Computed values

ordered CdSe₀.₅Te₀.₅ (P3m1), (112̄0) surface plane, film thickness 9.1 Å by MS2 → computed band gap 1.7 eV
cubic diamond (carbon), (110) surface plane, 7.5-Å-thick slab passivated with hydrogen by DFT-PBE (remark: doubtful) → computed band gap 3.6 eV; vs observed: bulk C (diamond, Fd-3m): band gap = 5.5 eV (bulk)
rock-salt tin selenide (Fm3̄m), (001) surface plane, film thickness 6.0 Å by DFT-HSE06 → computed band gap 1.5 eV; vs observed: bulk SnSe (orthorhombic, Pnma): band gap = 0.9 eV
Ge2SSe (P21/m), sheet, 1 layer by HSE06@PBE → computed band gap 1.8 eV; vs observed: bulk Ge2SSe (alloy, Pnma): band gap = 1.28 eV (optical absorption)
m-hafnium oxide, (010) surface plane, film thickness 7.8 Å by DFT-PBE → computed band gap 1.9 eV; vs observed: bulk HfO2 (monoclinic, P21/c): band gap = 5.8 eV
alpha-quartz silica, (0001) surface plane, film thickness 12.7 Å by HSE06@PBE → computed band gap 5.7 eV; vs observed: bulk SiO2 (quartz, P3121): band gap = 9.0 eV (approximate)
PbAl₂HfO₆ (P3̄m1), (112̄0) surface plane, film thickness 5.2 Å by DFT-PBE → computed band gap 2.0 eV
NbCrAlC (P6̄m2), (112̄0) surface plane, film thickness 4.5 Å by DFT-PBEsol → computed band gap 0.0 eV
ZnGeN₂ (zinc germanium nitride) (P2₁/c), (010) surface plane, film thickness 9.6 Å by HSE06@PBE → computed band gap 2.9 eV; vs observed: bulk ZnGeN2 (Pna21): band gap = 3.2 eV (powder, diffuse reflectance at room temperature)
NaSr₂O₆Cl (Fm3̄m) by PW91 → computed band gap 1.3 eV
InGaTe₅ (I4̄) by GW (G0W0@PBE) → computed band gap 1.2 eV
BaTe (barium telluride), (110)-oriented film, roughly 10 Å in thickness, outermost Ba sites occupied by Pb by HSE06@PBE → computed band gap 1.2 eV